Simulation summary

In4GaTe3Se2 in C2/m, neutral Ga-on-Se antisite, 30-atom cell | r²SCAN | electronic density of states near the Fermi level (within about 0.4 eV): 0.341 states/eV per atom
BaSrAgCuO4 in #47 | LDA+U | electronic density of states near the Fermi level (within about 0.4 eV): 0.205 states/eV per atom
CdGaNO in #29 | HISS | average electron effective mass: 0.23 m₀
Ru2NiAgAl6 in #38, neutral Ru-site vacancy (next to 9 Al, 1 Ni and 4 Ru), 30-atom cell | optB86b-vdW | electronic density of states near the Fermi level (within about 0.4 eV): 0.276 states/eV per atom
Ga5AlSn in P4/mmm, Cd substituting for Sn, 1 in 4 | PET-MAD-S 1.6 (machine-learned potential) | ΔE_sub: -0.2 eV
Zr3Mn3Ge2Si in #189, (10-10)-oriented surface, 22.7 Å film | GGA-PBEsol | specific surface energy: 2.3 J/m²
americium oxychloride in #129, (101)-oriented surface, 13.6 Å film | HSE06 (remark: doubtful) | calculated energy gap: 1.9 eV
BaPdRhGe2 in #119, neutral H at an interstitial site, 25-atom cell, from the pure elements | PET-OMAD-S (machine-learned potential) (remark: doubtful: it relaxed to a cell whose proportions differ from the given one's by over 8%) | energy of formation: 0.1 eV
paramontroseite vanadium dioxide in #62 | r²SCAN | lattice parameter a: 9.288 Å | lattice parameter b: 2.835 Å | c: 4.807 Å [observed: a = 9.446 Å (quoted from Muller and Joubert, on the paper's own axes)]
α-zirconium nitride iodide in #59 | rMGGAC | calculated energy gap: 2.0 eV
Ir3NiSi2 in #115, neutral Ir-site vacancy (site 3 of 3), 24-atom cell, from the pure elements | r²SCAN-L (remark: doubtful: it includes the strain energy of another functional's geometry) | energy of formation: 1.5 eV
Zr2Ta2Rh in #139, (110)-oriented surface, 9.4 Å film | vdW-DF-C09 | electronic density of states near the Fermi level (within about 0.2 eV): 0.936 states/eV per atom
ordered Ga0.4Al0.6P0.6Sb0.4 in #44, (010)-oriented surface, 10.1 Å film | HSEsol | calculated energy gap: 0.8 eV
Au3CuSn4 in P-3m1 | r²SCAN | lattice parameter a: 4.302 Å | c: 21.77 Å
NaNiO6I in #149, neutral Ni self-interstitial, 27-atom cell, from the pure elements | r²SCAN | energy of formation: -1.4 eV
BeCd2HgTe4 in #121 | GGA-PBEsol | formation energy from the elements: -0.3 eV/atom
Cs4RuO4 in #12, (010)-oriented surface, 13.2 Å film | HISS | highest spin magnetic moment among all atomic sites: 1.193 Bohr magnetons
ScHfPt6 in #123, neutral Pt-site vacancy (next to 4 Hf and 8 Pt), 32-atom cell | r²SCAN+SOC (remark: doubtful) | electronic density of states near the Fermi level (within about 0.4 eV): 0.431 states/eV per atom
Cd3Hg2ZnSe6 in Pm, I substituting for Se (site 5 of 6), 1 in 12 | HSE06 | calculated largest gap near EF: 0.798 eV | calculated HOMO-LUMO gap: 0.000 eV
wolframite-type magnesium molybdate, Sc on the Mg site, 1 in 4 | mBJ | total magnetic moment per cell: 1 Bohr magnetons | highest spin magnetic moment among all atomic sites: 0.605 Bohr magnetons
AgInHfS4 in #74, neutral Hf-site vacancy, 56-atom cell | HSE06 (remark: doubtful: the run may have ended in a false, metastable or unconverged electronic or spin state) | calculated largest gap near EF: 1.551 eV | calculated HOMO-LUMO gap: 0.000 eV
Ca2Cu4AlGe3 in #21, Au on the Cu site (site 3 of 3), 1 in 12 | r²SCAN | ΔE_sub: -0.5 eV
Ta3Mo3C4 in P4mm, neutral Mo vacancy (site 1 of 3), 40-atom cell, from the pure elements | GGA-PBEsol | energy of formation: 3.1 eV
Ni3ZnAl2 in P4/mmm, (110) surface, 8.1 Å film | r²SCAN-L | work function Φ: 4.7 eV
PuRu in #221, (110)-oriented surface, 9.4 Å film | GGA-PBEsol (remark: doubtful) | magnetic moment per atom: 2.2 μ_B/atom
cadmium diarsenide in #14 | r²SCAN | lattice parameter a: 9.934 Å | lattice parameter b: 8.051 Å | c: 8.458 Å | volumetric mass density: 5.272 g cm⁻³ | average nearest-neighbor distance: 2.498 Å | angle β between the conventional lattice vectors a and c: 102.4 ° [observed: CdAs2 (tetragonal, I4122): density 5.88 g/cm³]
CaZn2Al2 in #129, (110)-oriented surface, 6.2 Å film | LDA | work function Φ: 3.9 eV
cobalt phosphosulfide in #31, (010)-oriented surface, 4.4 Å film | HISS | calculated direct gap Eg,dir: 1.610 eV
MnFeCoPd in #99, (110)-oriented surface, 7.7 Å film | r²SCAN | electronic density of states near the Fermi level (within about 0.2 eV): 0.572 states/eV per atom | spin polarization near EF: -49.18 % | highest spin magnetic moment among all atomic sites: 4.198 Bohr magnetons
Ta3W2N5 in #187, neutral Ta-site vacancy (site 1 of 2), 40-atom cell | vdW-DF | electronic density of states near the Fermi level (within about 0.4 eV): 0.327 states/eV per atom
Co2NiAgAl4 in #65, neutral Ag-on-Al antisite defect, 32-atom cell | r²SCAN+rVV10 | electronic density of states near the Fermi level (within about 0.4 eV): 0.433 states/eV per atom
Sn2Si6C7Ge in #160, neutral Ge-on-C antisite defect (site 7 of 7), 48-atom cell | GGA-PBEsol | electronic density of states near the Fermi level (within about 0.4 eV): 0.114 states/eV per atom